DFT results

rutile SnO2 in P42/mnm (-1.6% biaxial strain in the (001) plane) was studied in MACE-MPA-0 (machine-learned potential) (remark: without LO-TO splitting), where its top optical phonon equals 735 cm⁻¹. Measurements on unstrained SnO2 (rutile, P42/mnm) find a highest zone-centre phonon of 782 cm⁻¹ (single crystal, B2g, Raman active).
Within PBE+D3, GaBP2 in R3m (+1.6% biaxial strain in the (0001) plane) (remark: without LO-TO splitting) is found to have a top optical phonon of 721 cm⁻¹.
LiZn$_2$ in P6/mmm, No. 191 was studied in DFT-PBEsol (remark: without LO-TO splitting), where its top optical phonon equals 310 cm⁻¹.
GaIn$_2$P$_2$Sb in Imm2, No. 44 (in the In$_2$GaAs$_2$Sb lattice) was studied in DFT-r2SCAN (remark: without LO-TO splitting), where its top optical phonon equals 311 cm⁻¹.
Within PBE+D3(BJ), Ga$_4$SSe$_2$Te in R3m, No. 160 (remark: without LO-TO splitting) is found to have a top optical phonon of 309 cm⁻¹.
Within PBE+D3(BJ), CdI2-type HfSe$_2$ (-1% isotropic strain within the (0001) plane) (remark: without LO-TO splitting) is found to have a top optical phonon of 225 cm⁻¹.
Within DFT-PBEsol, CsCuO$_2$ in Cmcm, No. 63 (+0.75% isotropic strain within the (001) plane) (remark: without LO-TO splitting) is found to have a top optical phonon of 656 cm⁻¹.
Within DFT-PBEsol, NNb in Fm$\bar{3}$m, No. 225 (at a pressure of 3 GPa) (remark: without LO-TO splitting) is found to have a top optical phonon of 419 cm⁻¹.
La$_4$N$_2$Se$_3$ in Pnnm, No. 58 was studied in SevenNet-l3i5 (machine-learned potential) (remark: without LO-TO splitting), where its top optical phonon equals 484 cm⁻¹.
Within DFT-PBE, L10 PtZn in P4/mmm (+1% biaxial strain in the (001) plane) (remark: without LO-TO splitting) is found to have a top optical phonon of 189 cm⁻¹.
In$_3$Ni in Immm, No. 71 was studied in MACE-MPA-0 (machine-learned potential) (remark: without LO-TO splitting), where its top optical phonon equals 193 cm⁻¹.
zinc-blende HgSe in F$\bar{4}$3m, No. 216 (+2.4% isotropic strain within the (111) plane) was studied in DFT (LDA) (remark: without LO-TO splitting), where its top optical phonon equals 132 cm⁻¹. As measured, unstrained HgSe (F-43m) has a highest zone-centre phonon of 132 cm⁻¹ (far-infrared reflectivity).